First-principles data

Compound & Symmetry & Method & Remark & Result & experimental value \\
\hline
La$_3$FeAl$_2$O$_9$ & P4/mmm & SevenNet-0 (machine-learned potential) & - & Voigt–Reuss–Hill shear modulus 98.33 GPa; isotropic Young's modulus in the Voigt–Reuss–Hill (VRH) scheme 249.9 GPa; elastic stiffness coefficient c$_{11}$ 307.2 GPa; elastic stiffness coefficient c$_{12}$ 116.5 GPa; elastic stiffness coefficient c$_{13}$ 120.7 GPa; elastic stiffness coefficient c$_{33}$ 306.7 GPa & - \\
CoCu3 & I4/mmm & EAM (force field) & - & Voigt–Reuss–Hill shear modulus 55.58 GPa; isotropic Young's modulus in the Voigt–Reuss–Hill (VRH) scheme 145.7 GPa; elastic stiffness coefficient c$_{11}$ 167.0 GPa; elastic stiffness coefficient c$_{12}$ 110.0 GPa; elastic stiffness coefficient c$_{13}$ 108.9 GPa; elastic stiffness coefficient c$_{33}$ 164.9 GPa & - \\
Ta5P6 & P63/mcm & PET-OMat-S (machine-learned potential) & - & Voigt–Reuss–Hill shear modulus 61.39 GPa; isotropic Young's modulus in the Voigt–Reuss–Hill (VRH) scheme 153.6 GPa; elastic stiffness coefficient c$_{11}$ 177.8 GPa; elastic stiffness coefficient c$_{12}$ 68.14 GPa; elastic stiffness coefficient c$_{13}$ 74.67 GPa; elastic stiffness coefficient c$_{33}$ 138.3 GPa & - \\
rock-salt ScN & Fm$\bar{3}$m & r2SCAN & - & Voigt–Reuss–Hill shear modulus 169.5 GPa; isotropic Young's modulus in the Voigt–Reuss–Hill (VRH) scheme 402.4 GPa; elastic stiffness coefficient c$_{11}$ 419.9 GPa; elastic stiffness coefficient c$_{12}$ 111.3 GPa; elastic stiffness coefficient c$_{44}$ 180.5 GPa & - \\
MoSSe & P$\bar{3}$m1 & rev-vdW-DF2 & - & Voigt–Reuss–Hill shear modulus 35.19 GPa; isotropic Young's modulus in the Voigt–Reuss–Hill (VRH) scheme 86.43 GPa; elastic stiffness coefficient c$_{11}$ 193.8 GPa; elastic stiffness coefficient c$_{12}$ 48.02 GPa; elastic stiffness coefficient c$_{13}$ 11.86 GPa & - \\
half-Heusler TbNiSb & F-43m & PET-OMat-S (machine-learned potential) & - & Voigt–Reuss–Hill shear modulus 60.30 GPa; isotropic Young's modulus in the Voigt–Reuss–Hill (VRH) scheme 149.3 GPa; elastic stiffness coefficient c$_{11}$ 198.5 GPa; elastic stiffness coefficient c$_{12}$ 43.20 GPa; elastic stiffness coefficient c$_{44}$ 50.87 GPa; isotropic Poisson ratio (VRH) 0.238 & - \\
rock-salt SnSe & - & PBE & - & Voigt–Reuss–Hill shear modulus 29.74 GPa; isotropic Young's modulus in the Voigt–Reuss–Hill (VRH) scheme 74.22 GPa; elastic stiffness coefficient c$_{11}$ 124.8 GPa; elastic stiffness coefficient c$_{12}$ 11.27 GPa; elastic stiffness coefficient c$_{44}$ 18.70 GPa; isotropic Poisson ratio (VRH) 0.248 & SnSe (Pnma): Young's modulus 26.4 GPa (ultrasonic pulse echo); SnSe (α, Pnma): shear modulus 16 GPa, Poisson's ratio 0.22 \\
Sn$_2$InN & P6$_3$/mmc & MACE-MPA-0 (machine-learned potential) & - & Voigt–Reuss–Hill shear modulus 11.94 GPa; isotropic Young's modulus in the Voigt–Reuss–Hill (VRH) scheme 32.97 GPa; elastic stiffness coefficient c$_{11}$ 70.93 GPa; elastic stiffness coefficient c$_{12}$ 45.01 GPa; elastic stiffness coefficient c$_{13}$ 28.07 GPa; elastic stiffness coefficient c$_{33}$ 71.99 GPa & - \\
Zn2AsBr & P3m1 & LDA & - & Voigt–Reuss–Hill shear modulus 12.05 GPa; isotropic Young's modulus in the Voigt–Reuss–Hill (VRH) scheme 32.96 GPa; elastic stiffness coefficient c$_{11}$ 83.18 GPa; elastic stiffness coefficient c$_{12}$ 59.80 GPa; elastic stiffness coefficient c$_{13}$ 14.50 GPa; elastic stiffness coefficient c$_{33}$ 56.27 GPa & - \\
Zn2SSe & P3m1 & Stillinger-Weber (force field) & - & Voigt–Reuss–Hill shear modulus 30.43 GPa; isotropic Young's modulus in the Voigt–Reuss–Hill (VRH) scheme 81.17 GPa; elastic stiffness coefficient c$_{11}$ 124.1 GPa; elastic stiffness coefficient c$_{12}$ 61.80 GPa; elastic stiffness coefficient c$_{13}$ 57.82 GPa; elastic stiffness coefficient c$_{33}$ 128.7 GPa & - \\
PtNiGeSi & Pm & PET-OMat-S (machine-learned potential) & - & Voigt–Reuss–Hill shear modulus 51.08 GPa; isotropic Young's modulus in the Voigt–Reuss–Hill (VRH) scheme 137.3 GPa & - \\
TiAlO3 & R3c, #161 & SevenNet-l3i5 (machine-learned potential) & - & Voigt–Reuss–Hill shear modulus 79.66 GPa; isotropic Young's modulus in the Voigt–Reuss–Hill (VRH) scheme 212.1 GPa; elastic stiffness coefficient c$_{11}$ 344.6 GPa; elastic stiffness coefficient c$_{12}$ 183.7 GPa; elastic stiffness coefficient c$_{13}$ 136.8 GPa; elastic stiffness coefficient c$_{33}$ 296.8 GPa & - \\
CoRuGeSi & Pmn21 & MACE-MPA-0 (machine-learned potential) & - & Voigt–Reuss–Hill shear modulus 85.65 GPa; isotropic Young's modulus in the Voigt–Reuss–Hill (VRH) scheme 218.9 GPa; isotropic Poisson ratio (VRH) 0.278; longitudinal sound velocity v$_l$ (polycrystalline) 5.918 km/s; v$_t$ (polycrystal) 3.281 km/s; elastic Debye temperature θ$_D$ 455.8 K & - \\
Ag6InSn & Pmm2 & PET-OMat-S (machine-learned potential) & - & Voigt–Reuss–Hill shear modulus 15.06 GPa; isotropic Young's modulus in the Voigt–Reuss–Hill (VRH) scheme 42.16 GPa; isotropic Poisson ratio (VRH) 0.400; longitudinal sound velocity v$_l$ (polycrystalline) 3.123 km/s; v$_t$ (polycrystal) 1.276 km/s; elastic Debye temperature θ$_D$ 159.1 K & - \\
K$_4$ZnAs$_2$ & R$\bar{3}$m & PET-MAD-S 1.6 (machine-learned potential) & - & Voigt–Reuss–Hill shear modulus 9.17 GPa; isotropic Young's modulus in the Voigt–Reuss–Hill (VRH) scheme 23.42 GPa; elastic stiffness coefficient c$_{11}$ 32.67 GPa; elastic stiffness coefficient c$_{12}$ 10.61 GPa; elastic stiffness coefficient c$_{13}$ 7.19 GPa; elastic stiffness coefficient c$_{33}$ 42.52 GPa & - \\
2H-WSe$_2$ & P6$_3$/mmc & rev-vdW-DF2 & - & Voigt–Reuss–Hill shear modulus 37.75 GPa; isotropic Young's modulus in the Voigt–Reuss–Hill (VRH) scheme 90.71 GPa; elastic stiffness coefficient c$_{11}$ 191.6 GPa; elastic stiffness coefficient c$_{12}$ 38.11 GPa; elastic stiffness coefficient c$_{13}$ 11.50 GPa & WSe2 (P63/mmc): Young's modulus 258.6 GPa (monolayer) \\
InAg3O2 & R-3m & SevenNet-0 (machine-learned potential) & doubtful: it relaxed to a cell whose proportions differ from the given one's by over 8% & Voigt–Reuss–Hill shear modulus 4.43 GPa; isotropic Young's modulus in the Voigt–Reuss–Hill (VRH) scheme 12.95 GPa; elastic stiffness coefficient c$_{11}$ 60.76 GPa; elastic stiffness coefficient c$_{12}$ 44.76 GPa; elastic stiffness coefficient c$_{13}$ 54.41 GPa; elastic stiffness coefficient c$_{33}$ 94.50 GPa & - \\
TaWCB & P-6m2 & PET-OMAD-S (machine-learned potential) & - & Voigt–Reuss–Hill shear modulus 81.04 GPa; isotropic Young's modulus in the Voigt–Reuss–Hill (VRH) scheme 218.7 GPa; isotropic Poisson ratio (VRH) 0.349 & - \\
Ce$_2$CdSnO$_6$ & R3 & MACE-MPA-0+D3(BJ) (machine-learned potential) & - & Voigt–Reuss–Hill shear modulus 28.93 GPa; isotropic Young's modulus in the Voigt–Reuss–Hill (VRH) scheme 77.57 GPa; elastic stiffness coefficient c$_{11}$ 179.1 GPa; elastic stiffness coefficient c$_{12}$ 118.0 GPa; elastic stiffness coefficient c$_{13}$ 65.32 GPa; elastic stiffness coefficient c$_{33}$ 60.51 GPa & - \\
Mg$_3$CdN & Pm$\bar{3}$m & SevenNet-0 (machine-learned potential) & - & Voigt–Reuss–Hill shear modulus 21.82 GPa; isotropic Young's modulus in the Voigt–Reuss–Hill (VRH) scheme 58.77 GPa; elastic stiffness coefficient c$_{11}$ 86.08 GPa; elastic stiffness coefficient c$_{12}$ 52.66 GPa; elastic stiffness coefficient c$_{44}$ 26.09 GPa; isotropic Poisson ratio (VRH) 0.346 & - \\
NaBaGaF$_6$ & P312 & PET-MAD-S 1.6 (machine-learned potential) & - & Voigt–Reuss–Hill shear modulus 21.31 GPa; isotropic Young's modulus in the Voigt–Reuss–Hill (VRH) scheme 56.20 GPa; elastic stiffness coefficient c$_{11}$ 79.46 GPa; elastic stiffness coefficient c$_{12}$ 41.88 GPa; elastic stiffness coefficient c$_{13}$ 39.20 GPa; elastic stiffness coefficient c$_{33}$ 67.30 GPa & - \\
TaW$_2$N$_3$ & P$\bar{6}$m2 & PET-OMat-S (machine-learned potential) & - & Voigt–Reuss–Hill shear modulus 147.8 GPa; isotropic Young's modulus in the Voigt–Reuss–Hill (VRH) scheme 387.5 GPa; elastic stiffness coefficient c$_{11}$ 585.6 GPa; elastic stiffness coefficient c$_{12}$ 189.6 GPa; elastic stiffness coefficient c$_{13}$ 240.7 GPa; elastic stiffness coefficient c$_{33}$ 562.3 GPa & - \\
wurtzite InN & - & PBEsol & - & Voigt–Reuss–Hill shear modulus 53.46 GPa; isotropic Young's modulus in the Voigt–Reuss–Hill (VRH) scheme 141.8 GPa; elastic stiffness coefficient c$_{11}$ 214.2 GPa; elastic stiffness coefficient c$_{12}$ 108.5 GPa; elastic stiffness coefficient c$_{13}$ 89.12 GPa; elastic stiffness coefficient c$_{33}$ 223.4 GPa & C12 104 GPa (wurtzite, 300 K); InN (P63mc): C11 225 GPa (film, grazing-incidence inelastic x-ray scattering), C13 108 GPa (film, grazing-incidence inelastic x-ray scattering), C33 265 GPa (film, grazing-incidence inelastic x-ray scattering) \\
SnSi$_7$ & Pm & LDA & - & Voigt–Reuss–Hill shear modulus 56.95 GPa; isotropic Young's modulus in the Voigt–Reuss–Hill (VRH) scheme 140.3 GPa & - \\